Computed values

[GGA-PBEsol] MgZn4S4Se (R3m), +1.5% uniaxial strain along [1-100], other dimensions held: calculated lowest direct band-gap energy E_dir = 1.652 eV
[HSE] MoS₂, atomically thin sheet, -1.5% uniaxial strain along a shortest lattice vector: calculated lowest direct band-gap energy E_dir = 2.239 eV
[HSE06@PBE] 3R-WS₂, +2% uniaxial strain along [0001]: calculated lowest direct band-gap energy E_dir = 2.479 eV; vs observed: unstrained WS2 (3R, R3m): smallest direct gap 2.06 eV (77 K, A exciton transition energy, exciton binding not added)
[GW (G₀W₀@LDA)] hexagonal NaSr₂AsI₂ (P6̄m2): calculated lowest direct band-gap energy E_dir = 1.420 eV
[vdW-DF2] orthorhombic ordered Cd₀.₂₅Zn₀.₇₅O (Amm2): calculated lowest direct band-gap energy E_dir = 0.380 eV; vs observed: Cd0.25Zn0.75O (alloy, P63mc): band gap 2.46 eV (film, near-band-edge luminescence)
[GW (G₀W₀@PBE)] t-HfO₂, +2% biaxial strain in the (001) plane, other dimensions held: calculated lowest direct band-gap energy E_dir = 5.865 eV; vs observed: unstrained HfO2 (monoclinic, P21/c): smallest direct gap 5.61 eV (powder, 300 K, diffuse reflectance)
[GW (G₀W₀@PBE)] B2 RbF: calculated lowest direct band-gap energy E_dir = 9.181 eV; vs observed: RbF (rock salt, Fm-3m): band gap 10.3 eV (mostly low-temperature values)
[RPBE] cubic Zr₃SnO₈ (Pm3̄m): calculated lowest direct band-gap energy E_dir = 0.495 eV
[LAK] orthorhombic ordered Hf₀.₅Ti₀.₅O₂ (Pnc2), -2.4% biaxial strain in the (001) plane: calculated lowest direct band-gap energy E_dir = 3.779 eV
[GW (G₀W₀@PBE)] orthorhombic InAlPAs (Pmm2), +1.5% biaxial strain in the (001) plane, other dimensions held: calculated lowest direct band-gap energy E_dir = 1.576 eV
[GGA-PBEsol] ZrSeS, atomically thin sheet, on the lattice of SnSeS: calculated lowest direct band-gap energy E_dir = 1.312 eV
[HSE06@PBE] tetragonal BiOI: calculated lowest direct band-gap energy E_dir = 2.537 eV; vs observed: smallest direct gap 1.94 eV (298 K, optical absorption)
[GGA-PBEsol] tetragonal ordered Ge₀.₅Si₀.₅O₂ (I4₁md), +1% biaxial strain in the (001) plane: calculated lowest direct band-gap energy E_dir = 2.896 eV
[r²SCAN0] orthorhombic K₂SnTe₃ (Cmce), -2.25% biaxial strain in the (010) plane: calculated lowest direct band-gap energy E_dir = 2.539 eV
[HSE] Sc2InAlGaN5 (Cm): calculated lowest direct band-gap energy E_dir = 3.184 eV
[GGA-PBEsol] monoclinic BiGaO₃ (C2/m), +1.6% uniaxial strain along [001]: calculated lowest direct band-gap energy E_dir = 1.800 eV
[GGA-PBEsol] monoclinic LiNbO₃ (C2/m), +0.5% uniaxial strain along [010]: calculated lowest direct band-gap energy E_dir = 3.756 eV; vs observed: unstrained LiNbO3 (R3c): smallest direct gap 3.8 eV (single crystal, optical absorption)
[HSE06@PBE] Sr2HfPbO6 (P4/mmm): calculated lowest direct band-gap energy E_dir = 3.273 eV
[HSE06@PBE] rhombohedral NaBiS₂ (R3̄m), -1.5% biaxial strain in the (0001) plane: calculated lowest direct band-gap energy E_dir = 2.321 eV; vs observed: NaBiS2 (alloy, Fm-3m): band gap 1.4 eV (nanostructure, optical absorption)
[rVV10] gray selenium (Se): calculated lowest direct band-gap energy E_dir = 0.624 eV; vs observed: smallest direct gap 1.95 eV (at an unstated temperature)
[HSE06@PBE] CaGaGeH (P3m1): calculated lowest direct band-gap energy E_dir = 1.410 eV
[GGA-PBEsol] monoclinic ordered Ge₀.₂₅Si₀.₇₅O₂ (P2/m): calculated lowest direct band-gap energy E_dir = 3.838 eV
[HSE] monoclinic ordered Ga₀.₇₅Al₀.₂₅As (Pm), +3% shear strain between [001] and [100]: calculated lowest direct band-gap energy E_dir = 1.185 eV; vs observed: Ga0.75Al0.25As (alloy, F-43m): band gap 1.81 eV (film, 300 K, direct, reflectivity)
[HSE06@PBE] tetragonal ordered Zr₀.₇₅Hf₀.₂₅O₂ (P4/mmm), at 3 GPa: calculated lowest direct band-gap energy E_dir = 5.452 eV